First-principles data

| compound | space group | system | theory | remark | volume [Å³ per atom] | experimental value |
|---|---|---|---|---|---|---|
| trigonal Ga2B4N5P | No. 156 | - | rev-vdW-DF2 | - | 12 | - |
| moncheite (PtTe2) | - | (0001) in-plane biaxial strain of -2% | revTPSS | doubtful: it relaxed to a cell whose proportions differ from the given one's by over 8% | 24 | unstrained PtTe2 (P-3m1): volume 24.43 Å³/atom (diffraction) |
| monoclinic Mo3S2Se4 | No. 8 | - | PET-OMat-S+D3(BJ) (machine-learned potential) | - | 19 | - |
| PdAuSn | R3m | - | r2SCAN meta-GGA | - | 21 | - |
| trigonal HfLi2F6 | No. 149 | - | MS-B86bl | - | 13 | HfLi2F6 (P-31m): volume 11.06 Å³/atom (293 K, diffraction) |
| monoclinic Sn3Si3C4Ge2 | No. 8 | (001) in-plane biaxial strain of +1.6% | DFT (PBEsol) | - | 17 | - |
| K2SrCd2Te4 | C2/m | - | MACE-MPA-0+D3(BJ) (machine-learned potential) | - | 35 | - |
| triclinic C5H4N2O3S2 | No. 2 | at 2 GPa | PET-MAD-S 1.6+D3(BJ) (machine-learned potential) | - | 10 | C5H4N2O3S2 (P-1) at ambient pressure: volume 11.38 Å³/atom (293 K, diffraction) |
| cubic CoNb7 | No. 229 | - | HSE06 hybrid DFT | - | 17 | - |
| tetragonal Cu2BaS4 | No. 88 | - | MACE-MPA-0 (machine-learned potential) | - | 23 | - |
| trigonal RhFeBaO6 | No. 149 | - | r²SCAN-L | doubtful | 14 | - |
| trigonal PbHg2S3 | No. 164 | - | r2SCAN meta-GGA | - | 23 | - |
| orthorhombic Al2Ta | No. 62 | - | r2SCAN meta-GGA | - | 16 | - |
| tetragonal SnZn8Sr4GeSi6 | No. 121 | at 7.5 GPa | r2SCAN meta-GGA | - | 18 | - |
| FeCo3Ni4 | Immm | -0.8% biaxial strain in the (100) plane | r2SCAN meta-GGA | - | 11 | - |
| double perovskite ZnUBa2O6 | - | (001) in-plane biaxial strain of +3% | DFT (PBEsol) | - | 15 | - |
| tetragonal Sr4PBiO | No. 107 | - | HSE06 hybrid DFT | - | 29 | - |
| Cs2K2HfSe4 | C222 | - | r2SCAN meta-GGA | - | 49 | - |
| tetragonal Al3CuCo2 | No. 123 | - | DFT-LDA | - | 11 | - |
| trigonal AlIn2As2Sb | No. 164 | (0001) in-plane biaxial strain of -1.5% | DFT (PBEsol) | - | 22 | - |
| Hg2SnGeSb3P | P1 | - | MACE-MPA-0 (machine-learned potential) | - | 31 | - |
| tetragonal IrCaNaH6 | No. 129 | - | r2SCAN meta-GGA | - | 11 | - |
| hexagonal IrCaO3 | No. 182 | (0001) in-plane biaxial strain of +0.5% | CHGNet 0.3.0 (machine-learned potential) | - | 14 | unstrained IrCaO3 (Cmcm): volume 11.29 Å³/atom (2 K, diffraction) |
| tetragonal Au5ZnP | No. 123 | - | DFT (PBEsol) | - | 17 | - |